Calculated properties

formula & symmetry & system & experimental value & functional & remark & result \\
\hline
trigonal ordered Ga$_{0.5}$Al$_{0.5}$As & P3m1, no. 156 & - & - & PET-MAD-S 1.6+D3(BJ) (machine-learned potential) & - & mean atomic volume 22.5 A^3/atom \\
monoclinic TiSnSe$_{4}$ & P2/m, no. 10 & 2D slab, 2 layers thick & - & r2SCAN+rVV10 & - & work function 5.89 eV \\
ZrSeS & - & 2D slab & - & GFN1-xTB (tight binding) & - & directionally averaged hole effective mass (harmonic mean) 0.459 m₀ \\
V2MoO8 & Cm & sheet, 2 layers & - & rVV10 & - & mean NN distance 1.733 Å; out-of-plane distance between the outermost atoms 8.643 Å; mean interlayer distance 4.394 Å \\
Pt (platinum) & - & film with its surfaces parallel to the (111) planes, approximately 12 Å thick, with Cu on the outermost Pt sites & - & PBE & - & mean NN distance 2.660 Å; out-of-plane distance between the outermost atoms 8.796 Å; separation between a replacement atom and the closest atom in the rest of the thin film 2.624 Å \\
CuAl2-type CrSb2 & I4/mcm & - & CrSb2 (orthorhombic marcasite, Pnnm): ordered moment = 1.9 μB (for Cr, neutron diffraction) & PBEsol & - & density of states N(E) averaged over approximately E$_{F}$ ± 0.4 eV 0.674 states/eV per atom; spin polarization near the Fermi level 18.70 %; highest spin moment of any atom 1.985 Bohr magnetons \\
monoclinic HfSeS & Cm, no. 8 & - & - & MACE-MPA-0+D3(BJ) (machine-learned potential) & - & mean atomic volume 22.7 A^3/atom \\
rhombohedral CuInSe$_{2}$ (copper indium selenide) & R3m, no. 160 & - & - & PET-OMat-S (machine-learned potential) & - & C44 14.14 GPa \\
tetragonal TlInTe2 & I4/mcm & (101) surface, 10.9 Å film & - & r2SCAN+rVV10 & doubtful: it includes the strain energy of another functional's geometry & surface formation energy 0.48 J/m^2 \\
rock-salt hafnium(IV) carbide & Fm$\bar{3}$m, no. 225 & - & - & r2SCAN & - & density of states N(E) averaged over approximately E$_{F}$ ± 0.4 eV 0.124 states/eV per atom \\
KInTe2 & I4/mcm & neutral Te vacancy, 32-atom cell, from the pure elements & - & PET-OMat-S (machine-learned potential) & - & formation energy 1.83 eV \\
orthorhombic SrHfO$_{3}$ (strontium hafnium oxide) & Pnma, no. 62 & - & - & PBEsol & - & mean atomic volume 13.4 A^3/atom \\